Simulation summary

At the revTPSS level, VMgAsO6 [Cm, no. 8] shows a calculated Eg^dir of 2.375 eV.
At the DFT (PBE) level, ZrHfSr2O6 [P4/m, no. 83] shows a calculated Eg^dir of 3.647 eV.
According to HSE06@PBE, Al3GaAs4 [Cm, no. 8] (applied [001]–[010] shear of +3%) has a calculated Eg^dir of 1.664 eV. Measurements on unstrained Ga0.25Al0.75As (alloy, F-43m) find a smallest direct gap of 2.42 eV (300 K, Schottky barrier photoresponse).
According to HSE06@PBE, alpha-quartz SiO2 [P3221, no. 154] ((0001) biaxial strain, ε = -2.4%) has a calculated Eg^dir of 7.929 eV. Experimentally, unstrained SiO2 (P42/mnm) has an optical gap of 8.75 eV (single crystal, 290 K, optical absorption threshold).
According to HSE06@PBE, SnGeO2 [P4/nmm, no. 129] (+1.5% (001) biaxial strain, out-of-plane dimension fixed) has a calculated Eg^dir of 2.611 eV.
According to DFT (PBE), SnSi4C5 [I-4m2, no. 119] has a calculated Eg^dir of 1.239 eV.
According to HSE06 hybrid DFT, cubic TiBaO3 has a calculated Eg^dir of 3.278 eV. Measurements on it find a band gap of 3.41 eV (thermal gap from high-temperature equilibrium conductivity (above 600 C), conductivity minimum vs PO2).
According to HSE06@PBE, Mo2SSe2Te [P3m1, no. 156] has a calculated Eg^dir of 1.142 eV.
At the HSE06+D3(BJ) level, ScAlO3 [R-3c] shows a calculated Eg^dir of 5.760 eV.
According to DFT (PBE), TiSnPb2O6 [Pmm2, no. 25] (applied [100]–[010] shear of +6.75%) has a calculated Eg^dir of 1.863 eV.
According to HSE06@PBE, an ultrathin sheet of BiSbTe3 has a calculated Eg^dir of 1.338 eV.
According to HSE06+D3(BJ), CdZnSe2 [P3m1] has a calculated Eg^dir of 1.800 eV. When CdZnSe2 (alloy, F-43m) is measured, the band gap is 2.1 eV (experimental value quoted from Adachi's 2009 compilation).
At the HSE06@PBE level, ZnCd2MgS4 [P3m1, no. 156] (uniaxial [1-100] strain of +2%) shows a calculated Eg^dir of 2.417 eV.
At the GW (G₀W₀@PBE) level, SeS2 [C2] shows a calculated Eg^dir of 2.396 eV.
At the HSE06@PBE level, rock-salt ZnO [Fm-3m] shows a calculated Eg^dir of 3.391 eV. When ZnO (P63mc) is measured, the band gap is 3.2 eV (bulk).
At the r²SCAN+D3(BJ) level, GaBNP [P-6m2, no. 187] (at the lattice parameters of AlBNP) shows a calculated Eg^dir of 0.661 eV.
At the DFT (PBE) level, jadeite (AlNaSi2O6) shows a calculated Eg^dir of 5.235 eV.
At the HSE06@PBE level, PtK2Br6 [Fm-3m, no. 225] (external pressure of 2 GPa) shows a calculated Eg^dir of 1.675 eV.
According to HSE06@PBE, NbGaSn2O6 [P4/mmm, no. 123] has a calculated Eg^dir of 2.350 eV.
At the DFT (PBE) level, Al5P4As [R3m] shows a calculated Eg^dir of 2.292 eV.
According to HSE06 hybrid DFT, Mg5S2Se3 [I-4m2, no. 119] has a calculated Eg^dir of 3.703 eV.
At the r2SCAN meta-GGA level, TaBiBa2O6 [Fm-3m, no. 225] (at the lattice parameters of Pb2BiTaO6) shows a calculated Eg^dir of 2.880 eV. When TaBiBa2O6 (R-3) is measured, the band gap is 3.2 eV (film, 40 nm, optical absorption).
According to HSEsol, AlYBN3 [P3m1, no. 156] has a calculated Eg^dir of 2.934 eV.
According to DFT (PBEsol), CdBaPF [P4/nmm, no. 129] has a calculated Eg^dir of 1.111 eV.